Task: estimate the MACE-MPA-0 (machine-learned potential) result for AgAuCuSn (space group F-43m, cubic).
Answer: volume per atom 18.0 Å³ per atom

Q: What does DFT (PBEsol) give for Ba3HfO9Sn2 (space group Cmmm, orthorhombic)?
A: The effective mass of electrons is 0.28 m_0.

Task: estimate the vdW-DF-cx result for Zr2CN (space group P4/mmm) (+2.25% uniaxial strain along [100]) (remark: without LO-TO splitting).
Answer: maximum zone-center phonon frequency (no LO-TO splitting) 527 cm^-1

Task: estimate the DFT (PBE) result for LiLuO2 (space group I4_1/amd, tetragonal).
Answer: volume per atom 12.2 Å³ per atom

Task: estimate the DFT (PBE) result for BiCuSeO (space group P4/nmm).
Answer: calculated Eg 0.28 eV
Experimentally, it has a band gap of 0.84 eV (tetragonal ZrSiCuAs-type, powder, UV-Vis-NIR diffuse reflectance).

Q: What does EAM (force field) give for NiZr2 (space group I4/mcm, tetragonal) (-1.2% biaxial strain in the (001) plane)?
A: The strain energy per atom is 2.449 meV atom⁻¹ and the direction-averaged in-plane stress σip (positive for tension) is -1.880 GPa.

Task: estimate the DFT-LDA result for dolomite-type SrB2SnO6 (space group R-3).
Answer: orientationally averaged electronic relative permittivity εr,∞ 3.293, long-wavelength refractive index n∞ averaged over polarisation directions 1.815 and refractive index difference ne − no -0.154

Task: estimate the PET-OMAD-S (machine-learned potential) result for Ga2In3NSb4 (space group R3m, rhombohedral).
Answer: G_VRH 16.74 GPa, Young's modulus (Voigt–Reuss–Hill average) 45.11 GPa, single-crystal elastic constant C11 67.69 GPa, single-crystal elastic constant C12 40.15 GPa, single-crystal elastic constant C13 32.35 GPa and single-crystal elastic constant C33 102.9 GPa